formula & symmetry & system & experimental value & theory & remark & result \\
\hline
Fe6Co2PdNi3 & P2/m & - & - & HSEsol & - & N(E) within ~0.4 eV of E$_{F}$ 0.402 states/eV per atom; spin polarisation of the electronic states near the Fermi level -50.74 %; max. atomic spin moment m$_{s}$ 3.278 μB \\
Ir$_{2}$Mg$_{4}$GeSi & P$\bar{6}$m2 & Al$_{Ge}$ center, 1 in every 4 substituted & - & DFT-PBEsol & - & substitutional energy 0.00 eV \\
CsIF$_{6}$ & R$\bar{3}$ & (11$\bar{2}$0) slab, t$_{film}$ = 16.2 Å & - & r2SCAN+SOC & doubtful: it includes the strain energy of another functional's geometry & specific surface energy -0.07 J m⁻² \\
wolframite-type NbInO$_{4}$ & - & Pb$_{In}$ center, 1 in every 4 substituted & - & r2SCAN+rVV10 & - & calculated largest eigenvalue gap in the neighborhood of the Fermi level 1.651 eV; calculated energy of the lowest unoccupied state relative to the highest occupied state 0.000 eV \\
tetragonal SrTiO3 & I4/mcm & Ca substituting for Sr, 1 in 8 & undoped SrTiO3 (perovskite, I4/mcm): band gap 3.22 eV (single crystal, 8 K, photoluminescence) & DFT-PBEsol & - & calculated largest eigenvalue gap in the neighborhood of the Fermi level 2.041 eV; calculated energy of the lowest unoccupied state relative to the highest occupied state 2.041 eV \\
CrIn$_{2}$TeO$_{8}$ & Cmmm & (010) slab, t$_{film}$ = 3.4 Å & - & DFT-PBEsol & - & magnetic moment per atom 0.17 μB/atom \\
ZnCoIrZr & F$\bar{4}$3m & (110) slab, t$_{film}$ = 4.3 Å & - & DFT-HSE06 & - & work function 3.95 eV \\
Mg4Co & C2/c & (001) surface, 11.7 Å film & - & HISS & doubtful & work function 3.36 eV \\
La$_{3}$Ba & - & (11$\bar{2}$0)-oriented film, approx. thickness 11 Å, Eu instead of the outermost Ba & - & DFT-PBEsol & - & N(E) within ~0.2 eV of E$_{F}$ 1.723 states/eV per atom; spin polarisation of the electronic states near the Fermi level 1.97 %; max. atomic spin moment m$_{s}$ 7.165 μB \\
ZnCr2Te4 & Fd-3m & neutral Zn interstitial, 28-atom cell & - & PBEsol+DMFT & - & highest long-lived on-site d-electron moment in the paramagnetic (PM) phase 3.772 μB; largest instantaneous d-shell magnetic moment 3.934 μB \\
Al$_{2}$AuPtLa & P4/nmm & (100) slab, t$_{film}$ = 4.4 Å & - & DFT-PBEsol & - & calculated bandgap energy 0.00 eV \\
ScYCS & P6$_{3}$mc & - & - & DFT-HSE06 & - & calculated largest eigenvalue gap in the neighborhood of the Fermi level 0.599 eV; calculated energy of the lowest unoccupied state relative to the highest occupied state 0.599 eV \\
Ag2ZnSnS4 & I-42m & Nb substituting for Sn, 1 in 4 & - & DFT-r2SCAN & - & total magnetic moment per cell 0.931 μB; max. atomic spin moment m$_{s}$ 0.594 μB \\
Ru$_{4}$Mn$_{2}$SbAs & P4/mmm & - & - & SCAN & - & magnetic moment per atom 1.00 μB/atom \\
Rh$_{2}$UGe$_{2}$ & P4/nmm & - & - & DFT-r2SCAN & not the ground state & N(E) within ~0.2 eV of E$_{F}$ 0.838 states/eV per atom; spin polarisation of the electronic states near the Fermi level 49.59 %; max. atomic spin moment m$_{s}$ 2.361 μB \\
Mg2Ga3AlO8 & C2/m & neutral Mg vacancy, 28-atom cell, from the pure elements & - & DFT (LDA) & doubtful: it includes the strain energy of another functional's geometry & E$_{f}$ 8.98 eV \\
BiCuS$_{2}$ & Fdd2 & - & BiCuS2 (Pnma): band gap 1.65 eV (approximate value) & HSEsol & - & calculated E$_{g}$ (direct) 1.370 eV \\
KRb₂As & P6₃/mmc & (0001)-oriented surface, 10.7 Å thick film & - & DFT-HSE06 & - & electron affinity (EA) 1.57 eV \\
Yb$_{3}$Si$_{5}$ & P31m & Ge$_{Si}$ center (3-fold site), 1 in every 15 substituted & - & BEEF-vdW & doubtful: it includes the strain energy of another functional's geometry & substitutional energy -0.02 eV \\
Ga$_{5}$InSe$_{2}$S$_{4}$ & Cm & atomically thin sheet, 1 layer thick & - & HSE06+D3 & - & average nearest-neighbor distance ⟨d$_{NN}$⟩ 2.376 Å; thickness t measured between outermost atomic centres 4.927 Å; a 3.682 Å; cell parameter along the b axis 19.18 Å \\
Fe2Al & I41/amd & - & - & PET-OMat-S (machine-learned potential) & - & lowest zone-centre optic mode frequency (negative when imaginary) 110.3 1/cm \\
Sn$_{2}$Al$_{3}$PtCa$_{3}$ & - & (10$\bar{1}$0)-oriented film, ca. 12 Å thick, in the ordered crystal's own setting, outermost Ca sites occupied by Mg & - & DFT-PBEsol & - & N(E) within ~0.2 eV of E$_{F}$ 0.386 states/eV per atom \\
AlIn$_{2}$N$_{2}$As & Imm2 & (100) slab, t$_{film}$ = 5.5 Å & - & rev-vdW-DF2 & - & IP 5.32 eV \\
AgAuYCa & F$\bar{4}$3m & (110) slab, t$_{film}$ = 5.0 Å & - & vdW-DF-C09 & - & N(E) within ~0.2 eV of E$_{F}$ 0.867 states/eV per atom \\
Al$_{2}$YbGe$_{2}$ & P$\bar{3}$m1 & (0001) slab, t$_{film}$ = 6.7 Å & - & DFT-r2SCAN & - & work function 4.12 eV \\
ZnMnBaF$_{6}$ & P312 & V$_{F}^{×}$ center, 27 atoms per supercell, pure elements as reference & - & DFT-PBEsol & - & E$_{f}$ 5.08 eV \\
IrMgBa$_{2}$O$_{6}$ & Fm$\bar{3}$m & Li$_{Mg}$ center, 1 in every 4 substituted & - & DFT-PBEsol & not the ground state; doubtful: the cells may be in different spin or electronic states, so their differences needn't come from the stated change & total magnetic moment per cell 4.986 μB \\
NaLiMn2Cl6 & R3 & - & - & SCAN & doubtful: it includes the strain energy of another functional's geometry & ΔH$_{f}$ -1.78 eV/atom \\
Ti$_{2}$Hf$_{2}$CN$_{3}$ & P4/mmm & Si$_{C}$ center, 1 in every 4 substituted & - & DFT-r2SCAN & - & N(E) within ~0.4 eV of E$_{F}$ 0.372 states/eV per atom \\
Al$_{3}$Ag$_{7}$Ca$_{2}$ & P2/m & Ca$_{Ag}^{×}$ center (site 2 of 5), 24 atoms per supercell, pure elements as reference & - & r2SCAN+rVV10 & doubtful: it includes the strain energy of another functional's geometry & E$_{f}$ 0.39 eV \\
ordered Ge$_{0.75}$Si$_{0.25}$ & Pm & V$_{Si}^{×}$ center (site 3 of 4), supercell of 64 atoms & - & DFT-HSE06 & - & calculated energy of the lowest unoccupied state relative to the highest occupied state 0.000 eV \\
Cd$_{5}$MgSe$_{2}$Te$_{4}$ & P3m1 & Br$_{Te}$ center (site 3 of 4), 1 in every 12 substituted & - & DFT-PBEsol & - & substitutional energy 0.19 eV \\